Calculated properties

aluminum
functional: PW91
volume: 16.6 Å³/atom
experiment: volume = 16.60 Å³/atom (diffraction)

K2TlInO2Se2 in Pmm2, no. 25, 1/1 superlattice
functional: PBEsol
mean distance from Tl to its 2 nearest neighbours: 2.210 Å

tungsten disulfide, 2D sheet, 180°-twisted bilayer, S-on-S stacking
functional: LDA
binding energy of the two layers: 0.082 J/m²

Ba2ZrTiO6 in Pmm2
functional: r²SCAN
formation energy: -3.50 eV/atom

NaLiTa2O6 in R3
functional: PBE
volume: 11.6 Å³/atom

SnGe3TeSe2S in Pm, 2 + 2 superlattice
functional: rev-vdW-DF2
density: 5.390 g/cm³
mean distance to the nearest neighbour: 2.602 Å
lattice constant a: 4.532 Å
lattice constant b: 3.971 Å
lattice constant c: 22.40 Å
β of the conventional cell: 90.19 °

In2AlGaAs2Bi2 in Pmm2, no. 25, 1/1 superlattice
functional: PET-MAD-S 1.6 (machine-learned potential)
formation energy: -0.19 eV/atom

wurtzite InSb in P63mc
functional: PBEsol
remark: doubtful
density: 5.735 g/cm³
experiment: InSb (cubic, F-43m): density = 5.775 g/cm³ (300 K)

rutile (titanium dioxide)
functional: PET-OMat-S (machine-learned potential)
bulk modulus: 210 GPa
experiment: bulk modulus = 215 GPa (rutile)

Au3CuSn2Sb2 in P2/m, no. 10, 1/1 superlattice
functional: r²SCAN
volume: 22.4 Å³/atom

NaAsSe2 in Cm, no. 8
functional: PET-OMAD-S (machine-learned potential)
highest zone-centre vibration of the computed cell: 279.2 cm⁻¹

TaWCN in Pmm2
functional: r²SCAN
formation energy: -0.76 eV/atom

SnPbSi2CGe3 in Pm, 2 + 2 superlattice
functional: SCAN
volume: 22.7 Å³/atom

HfCo2 in Fd-3m
functional: LDA
density of states within about 0.4 eV of the Fermi level: 1.219 states/eV per atom

Bi2SeTe2, 2D sheet, 180°-twisted bilayer, Te-on-Se stacking
functional: revPBE+D3(BJ)
remark: doubtful
ionization energy: 5.52 eV

Ga4P3As in Amm2
functional: HSE06@PBE
calculated band gap: 1.91 eV
experiment: GaP0.75As0.25 (alloy, F-43m): band gap = 2.12 eV (300 K, indirect, single-crystal epitaxial film, optical measurement)

CaLaPbSn5 in Pmm2, 1 + 1 superlattice
functional: PET-OMat-S (machine-learned potential)
formation energy: -0.46 eV/atom

InTe, sheet, two layers, parallel, Te over a hollow
functional: r2SCAN+D3(BJ)
remark: doubtful
ionization energy: 5.22 eV

gallium selenide, 2D sheet, 2L, parallel, top-layer Se over bottom-layer Ga
functional: rev-vdW-DF2
electron affinity: 4.32 eV

In2AsP in P-4m2, no. 115
functional: PBEsol
volume: 27.1 Å³/atom

ZrSSe in P3m1, no. 156
functional: PBE+D3(BJ)
elastic constant C44: 13.47 GPa

TaNbW2Ge2Si6 in Pm, 1 + 1 superlattice
functional: r²SCAN
formation energy: -0.27 eV/atom

TiSe2, sheet
functional: LDA
density of states within about 0.2 eV of the Fermi level: 0.316 states/eV per atom

HZO in P-4m2, no. 115
functional: GLLB-SC
calculated band gap: 7.40 eV

Al2AsP in P-4m2, no. 115, 2/2 superlattice
functional: MACE-MPA-0 (machine-learned potential)
volume: 22.0 Å³/atom

TaGeSi in Fdd2, no. 43
functional: PBE
density: 9.950 g/cm³
mean distance to the nearest neighbour: 2.598 Å
lattice constant a: 4.913 Å
lattice constant b: 8.811 Å
lattice constant c: 8.688 Å
mean distance from Ta to its 14 nearest neighbours: 2.939 Å

Re6GaIr in P4/mmm, 1 + 1 superlattice
functional: PBE
density of states within about 0.4 eV of the Fermi level: 0.974 states/eV per atom

KLaBi in Imm2, no. 44
functional: PBE
remark: doubtful: it includes the strain energy of another functional's geometry
formation energy: -0.40 eV/atom

Hf3Zr3C2N2 in R32, 1 + 1 superlattice
functional: PBEsol
density: 10.03 g/cm³
mean distance to the nearest neighbour: 2.259 Å
lattice constant a: 5.612 Å
lattice constant c: 15.69 Å
mean distance from Zr to its 4 nearest neighbours: 2.292 Å
mean distance from Hf to its 4 nearest neighbours: 2.257 Å

CsLuSeS in P21/m, no. 11, 2/2 superlattice
functional: SevenNet-l3i5 (machine-learned potential)
bulk modulus: 38 GPa

HfZrS2TeSe in Pm, no. 6, 1/1 superlattice
functional: PBEsol
density of states within about 0.4 eV of the Fermi level: 0.153 states/eV per atom

TiVO4 in Pnc2
functional: PBEsol
formation energy: -2.77 eV/atom